Formula & Symmetry & System & Method & Remark & Result & experiment \\
\hline
RuMn$_2$Pd & No. 123 & - & DFT-PBEsol & - & N(E) within ~0.4 eV of E$_F$ 0.624 states/eV per atom; largest on-site spin moment 3.321 Bohr magnetons & - \\
Ti$_3$Mo$_5$N$_8$ & No. 25 & ε_[001] = +3%, uniaxial & DFT-PBEsol & - & N(E) within ~0.4 eV of E$_F$ 0.341 states/eV per atom & - \\
WTaCN & No. 6 & ε$_{biax}$ = +4.5% in the (001) plane & DFT-r2SCAN & - & N(E) within ~0.4 eV of E$_F$ 0.342 states/eV per atom; ΔE vs. the undeformed cell 91.51 meV/atom; average in-plane normal stress (+ tensile, − compressive) 27.54 GPa & - \\
HfNiSi$_2$ & No. 25 & under 20 GPa & DFT (LDA) & - & N(E) within ~0.4 eV of E$_F$ 0.390 states/eV per atom & - \\
TaMoPt$_2$Se$_8$ & No. 187 & ε_[1-100] = -0.8%, uniaxial & DFT (LDA) & - & N(E) within ~0.4 eV of E$_F$ 0.537 states/eV per atom & - \\
Hf3Co4Ni2Si6 & F222 & - & DFT-PBE & - & N(E) within ~0.4 eV of E$_F$ 0.621 states/eV per atom & - \\
ordered PtS$_{0.5}$Se$_{1.5}$ & No. 6 & - & r2SCAN+rVV10 & - & N(E) within ~0.4 eV of E$_F$ 0.179 states/eV per atom & - \\
OsC$_2$ & No. 59 & in the OsB$_2$ lattice & SCAN & - & N(E) within ~0.4 eV of E$_F$ 0.236 states/eV per atom & - \\
VTaC2 & P-6 & -1.2% biaxial strain in the (11-20) plane & DFT-r2SCAN & doubtful: the average over energy may be far from the value at the Fermi level itself, and can even change the other way & N(E) within ~0.4 eV of E$_F$ 0.467 states/eV per atom & - \\
BaSr$_2$Pb$_3$O$_9$ & No. 123 & - & DFT-PBE & doubtful & N(E) within ~0.4 eV of E$_F$ 0.125 states/eV per atom & - \\
MoReSn$_2$S$_8$ & No. 156 & ε_[11-20] = +2.4%, uniaxial & rev-vdW-DF2 & - & N(E) within ~0.4 eV of E$_F$ 0.229 states/eV per atom & - \\
TaGeSi & No. 3 & under 8 GPa & DFT-PBE & - & N(E) within ~0.4 eV of E$_F$ 0.366 states/eV per atom & - \\
Pd$_3$NiSi$_8$ & No. 65 & in the Co$_3$NiSi$_8$ lattice & DFT-r2SCAN & - & N(E) within ~0.4 eV of E$_F$ 0.246 states/eV per atom & - \\
ordered ZnSe$_{0.5}$Te$_{0.5}$ & No. 47 & - & DFT-PBE & doubtful & N(E) within ~0.4 eV of E$_F$ 0.340 states/eV per atom & - \\
V$_5$B$_2$Si & No. 140 & ε_[110] = +1%, uniaxial & DFT-PBE & - & N(E) within ~0.4 eV of E$_F$ 0.460 states/eV per atom; ΔE vs. the undeformed cell 1.389 meV/atom; uniaxial stress σ (positive in tension) 3.904 GPa & - \\
Ti$_3$Nb$_2$WN$_6$ & No. 65 & - & DFT-PBEsol & - & N(E) within ~0.4 eV of E$_F$ 0.487 states/eV per atom & - \\
NbW$_3$Se$_8$ & No. 187 & ε$_{biax}$ = +3% in the (0001) plane & GFN1-xTB (tight binding) & - & N(E) within ~0.4 eV of E$_F$ 0.289 states/eV per atom; ΔE vs. the undeformed cell 17.84 meV/atom; average in-plane normal stress (+ tensile, − compressive) 4.873 GPa & - \\
VSi$_5$C$_6$ & No. 115 & under 5 GPa & PW91 & - & N(E) within ~0.4 eV of E$_F$ 0.194 states/eV per atom & - \\
LiGaVS$_4$ & No. 74 & ε$_{biax}$ = +3% in the (100) plane & DFT-PBE & - & N(E) within ~0.4 eV of E$_F$ 0.427 states/eV per atom; electron spin polarization in an energy window around E$_F$ 68.31 %; largest on-site spin moment 1.133 Bohr magnetons & - \\
Zr$_5$Ge$_3$ & No. 193 & ε_[0001] = +3%, uniaxial & DFT-PBE & - & N(E) within ~0.4 eV of E$_F$ 0.567 states/eV per atom; uniaxial stress σ (positive in tension) 5.893 GPa & - \\
Co4GaGe3 & Pmc21 & - & WC & - & N(E) within ~0.4 eV of E$_F$ 0.844 states/eV per atom & - \\
SnReSe4 & P-3m1 & - & DFT-PBE & - & N(E) within ~0.4 eV of E$_F$ 0.505 states/eV per atom & - \\
Hf5CuSn3 & P63/mcm & +1% biaxial strain in the (0001) plane & DFT-r2SCAN & - & N(E) within ~0.4 eV of E$_F$ 0.680 states/eV per atom; ΔE vs. the undeformed cell 3.656 meV/atom; average in-plane normal stress (+ tensile, − compressive) 2.760 GPa & - \\
HfW4NbC6 & P3m1 & - & DFT-r2SCAN & - & N(E) within ~0.4 eV of E$_F$ 0.384 states/eV per atom & - \\
Nb$_2$VN$_3$ & No. 12 & +3% (001) biaxial strain, out-of-plane dimension fixed & DFT-r2SCAN & - & N(E) within ~0.4 eV of E$_F$ 0.280 states/eV per atom; ΔE vs. the undeformed cell 40.30 meV/atom; average in-plane normal stress (+ tensile, − compressive) 20.40 GPa & - \\
LiAgGa$_2$ & No. 10 & - & DFT (LDA) & - & N(E) within ~0.4 eV of E$_F$ 0.278 states/eV per atom & - \\
T2-Mo$_5$B$_2$Si & - & ε$_{biax}$ = +2.4% in the (001) plane & revPBE & - & N(E) within ~0.4 eV of E$_F$ 0.648 states/eV per atom & - \\
NiFe & No. 59 & - & DFT-PBE & - & N(E) within ~0.4 eV of E$_F$ 0.999 states/eV per atom; electron spin polarization in an energy window around E$_F$ -40.61 %; largest on-site spin moment 2.527 Bohr magnetons & NiFe (alloy, Fm-3m): ordered moment 2.6 μB (for Fe, neutron diffuse scattering) \\
Sr2Fe2O5 & Ima2 & spins ferromagnetic & DFT-PBE & - & N(E) within ~0.4 eV of E$_F$ 0.349 states/eV per atom; electron spin polarization in an energy window around E$_F$ -38.46 %; largest on-site spin moment 3.864 Bohr magnetons & Sr2Fe2O5 (Pnma): ordered moment 4.5 μB (for Fe, 77 K) \\
TaSi$_7$C$_8$ & No. 160 & ε = +2.4% along [0001], all other strain components zero & DFT-PBE & doubtful: the average over energy may be far from the value at the Fermi level itself, and can even change the other way & N(E) within ~0.4 eV of E$_F$ 0.150 states/eV per atom & - \\
klockmannite cupric selenide & No. 194 & - & r2SCAN+D3(BJ) & - & N(E) within ~0.4 eV of E$_F$ 0.317 states/eV per atom & - \\
GeSi3C3Sn & Pm & +1.5% uniaxial strain along [001], other dimensions held & PW91 & - & N(E) within ~0.4 eV of E$_F$ 0.091 states/eV per atom & - \\